Computed values

Cs2O3Sn (0 1 0) surface in C2/m, No. 12 by r2SCAN meta-GGA => E_vac − E_VBM 5.03 eV
AlTaO4 in I41md by r2SCAN meta-GGA => atomic volume 10.3 Å³ per atom; vs measured: AlTaO4 (C2/m): volume 11.73 Å³/atom (diffraction)
Cu2Te3Ti in Pmmn, No. 59 by r2SCANh => net spin moment 0.00 μB/atom
LiPo4Te3 in Immm, No. 71 by r2SCAN, for the best-conducting or the mean polarisation => lowest plasmon resonance energy (max-conductivity or avg. polarization) 4.53 eV
KMoF4 in P21/c, temperature: 300 by r2SCAN meta-GGA => four-phonon contribution to the total scattering rate of heat-carrying phonons at room temperature (BTE, r2SCAN) 14.4 %, phonon mean-free-path at a normalised accumulated thermal conductivity of 0.5 at room temperature (Peierls–Boltzmann equation, r²SCAN) 11.9 nm
MgHBr in C2/m by r2SCAN+rVV10 => ρ_calc 3.15 g cm⁻³, E_coh 2.79 eV per atom
RbNaAl2Te4 in P4/nbm by r2SCAN+rVV10 => net spin moment 0.00 μB/atom
As3Ga3Si in R3, No. 146, temperature: 300, bands: hse06, carriers: electrons, doping: 18 by phonons at Γ and the response to a field (r2SCAN) => ε_static as supplied to AMSET 13.7, effective polar optical phonon energy 34 meV